{"formula": "Ca2SnS3", "sg": "P-3m1", "xc": "r2SCAN", "conduction-band effective mass [m0]": 0.36}
{"formula": "monoclinic K2Na2PbO4", "sg": "C2/m, no. 12", "xc": "GW (G0W0 from r2SCAN)", "calculated lowest direct band-gap energy E_dir [eV]": 2.290}
{"formula": "rhombohedral KNbO3", "xc": "r2SCAN", "volume per atom [Å³ per atom]": 13.0, "measured": "KNbO3 (P4mm): volume 12.98 Å³/atom (diffraction)"}
{"formula": "perovskite KTaO3", "case": "ε_[110] = +1.5%, uniaxial", "xc": "LDA", "volume per atom [Å³ per atom]": 12.4, "measured": "unstrained KTaO3 (Pm-3m): volume 12.69 Å³/atom (298 K, diffraction)"}
{"formula": "RuPdSi", "sg": "P4/nmm", "xc": "HSE12s", "remark": "doubtful: it relaxed to a cell whose proportions differ from the given one's by over 8%", "volume per atom [Å³ per atom]": 14.8}
{"formula": "ZrMnCoGe", "sg": "F-43m", "xc": "PBEsol", "bulk modulus [GPa]": 199}
{"formula": "tetragonal HfVO4", "sg": "I41md, no. 109", "xc": "PBEsol+SOC", "magnetic moment [μB per atom]": 0.17}
{"formula": "orthorhombic TaAu", "sg": "Pmma, no. 51", "xc": "PBEsol", "volume per atom [Å³ per atom]": 16.9}
{"formula": "tetragonal BeMgZn2Te4", "sg": "P-42m, no. 111", "xc": "HSE06", "calculated lowest direct band-gap energy E_dir [eV]": 2.584}
{"formula": "tetragonal NaBaAs", "sg": "P4/nmm, no. 129", "xc": "vdW-DF3-opt2", "directionally averaged hole effective mass (harmonic mean) [m0]": 0.308}
{"formula": "TiVSi", "sg": "P4/nmm", "case": "+1% uniaxial strain along [100]", "xc": "r2SCAN", "unit cell dimension c [Å]": 6.942, "ρ_calc [g/cc]": 4.894, "average nearest-neighbor distance [Å]": 2.534, "shortest V–neighbor distance in the first coordination shell [Å]": 2.491, "longest V–X distance (X = first-shell neighbor) [Å]": 2.537, "strain averaged over the two transverse directions [%]": -0.541}
{"formula": "monoclinic Na3Ag2AuF6", "sg": "C2/m, no. 12", "case": "-1.6% biaxial strain parallel to (001)", "xc": "r2SCAN", "longest Ag–X distance (X = first-shell neighbor) [Å]": 2.076, "strain perpendicular to the (001) plane [%]": 0.739}